## rhombohedral AuH$_{2}$Li [R$\bar{3}$m], -2% uniaxial strain along [11-20]
PBEsol0 results
strain energy per atom: 0.702 meV/atom
stress along the uniaxial loading direction (positive for tension): -1.129 GPa

## C5As4 [R3c]
rVV10 results
atomic volume: 22 Å³ per atom

## hexagonal AuInY [P$\bar{6}$2m]
r²SCAN+rVV10+SOC results
atomic volume: 22 Å³ per atom
experiment: volume = 22.24 Å³/atom (diffraction)

## orthorhombic AgIn$_{2}$Ni$_{2}$Pd [Cmmm]
MACE-MPA-0 (machine-learned potential) results
E$_{f}$: -0.1 eV atom⁻¹